{"compound": "GaS", "space_group": "Pnnm, No. 58", "experiment": "GaS (P63/mmc): volume 21.57 Å³/atom (diffraction)", "method": "r2SCAN", "V/N [A^3/atom]": 22.8}
{"compound": "KHS", "space_group": "P1", "method": "HISS", "V/N [A^3/atom]": 21.5}
{"compound": "AsF3", "space_group": "Pna21, No. 33", "system": "at 1.5 GPa", "method": "HSE06+D3(BJ)", "V/N [A^3/atom]": 14.7}
{"compound": "Pd4ZnCuAl2", "space_group": "Cmmm, No. 65", "method": "r2SCAN", "average distance between Zn and its 12 nearest neighbours [angstrom]": 2.709}
{"compound": "MgO", "space_group": "P42/mnm, No. 136", "system": "-0.5% uniaxial strain along [110]", "experiment": "unstrained MgO (phase not stated): band gap 7.8 eV (bulk value, approximate)", "method": "GLLB-SC", "theoretical Eg [eV]": 7.12}
{"compound": "Be4MgSe4Te", "space_group": "Imm2, No. 44", "method": "r2SCAN", "V/N [A^3/atom]": 19.9}
{"compound": "Au", "system": "+1.5% uniaxial strain along [111]", "method": "optB86b-vdW", "bulk resistivity × MFP, basal plane [10⁻¹⁶ Ω m²]": 8.475, "ρλ along the c-axis [10⁻¹⁶ Ω m²]": 8.568}
{"compound": "kesterite Ag2ZnSnS4", "system": "at 8 GPa", "method": "PET-OMAD-S (machine-learned potential)", "V/N [A^3/atom]": 20.2}
{"compound": "Tl2AlGaS4", "space_group": "I-42m, No. 121", "method": "HSE06", "N(E) within ~0.2 eV of EF [states/eV per atom]": 0.056}
{"compound": "Rh2O3(II)-type In2O3", "system": "+3% biaxial strain in the (010) plane", "experiment": "unstrained In2O3 (Ia-3): band gap 2.8 eV (indirect)", "method": "HSE06", "theoretical Eg [eV]": 2.23}
{"compound": "Rb6Au2IBr3", "space_group": "C2, No. 5", "method": "PBEsol", "B0 [GPa]": 12}
{"compound": "Sr4AsBiO", "space_group": "I4mm, No. 107", "method": "r²SCAN+D3(BJ)", "one-third of the trace of the high-frequency dielectric tensor": 7.353, "static refractive index n(0) averaged over directions": 2.712}
{"compound": "Zr2Au3", "space_group": "P4/nmm, No. 129", "method": "MACE-MPA-0 (machine-learned potential)", "V/N [A^3/atom]": 19.6}
{"compound": "Cs4Ca2MgZnAs4", "space_group": "I-42m, No. 121", "method": "SOGGA", "effective mass of electrons [m_0]": 0.17}
{"compound": "TiSiO4", "space_group": "I41/a, No. 88", "method": "r²SCAN+D3(BJ)", "remark": "without LO-TO splitting", "top zone-centre optical mode [cm-1]": 921}
{"compound": "NaLiSrBr4", "space_group": "Cm, No. 8", "method": "PET-OMAD-S (machine-learned potential)", "B0 [GPa]": 11}
{"compound": "cubic BAs", "space_group": "F-43m", "method": "LDA", "ΔEf [eV/atom]": -0.03}
{"compound": "AcInSe2", "space_group": "R-3m, No. 166", "method": "r2SCAN", "V/N [A^3/atom]": 34.3}
{"compound": "LiCd2GaTe4", "space_group": "I-42m, No. 121", "method": "r2SCAN", "remark": "without LO-TO splitting", "top zone-centre optical mode [cm-1]": 295}
{"compound": "AgCuZnGeTe4", "space_group": "I-4, No. 82", "system": "+1.5% biaxial strain in the (001) plane, other dimensions held", "method": "LDA", "N(E) within ~0.2 eV of EF [states/eV per atom]": 0.138}
{"compound": "Y3NbRu4", "space_group": "P4/mmm, No. 123", "method": "HSEsol", "V/N [A^3/atom]": 17.9}
{"compound": "Ba2Sr2P2O", "space_group": "I4/mmm, No. 139", "method": "MACE-MPA-0 (machine-learned potential)", "V/N [A^3/atom]": 28.7}
{"compound": "SnCSi6", "space_group": "P-42m", "method": "r2SCAN", "B0 [GPa]": 99}
{"compound": "MoIrSi", "space_group": "Imma, No. 74", "system": "on the lattice of MoIrAl", "method": "r2SCAN", "⟨dNN⟩ [angstrom]": 2.479, "average Si-site bond length (11 nearest neighbors) [angstrom]": 2.732}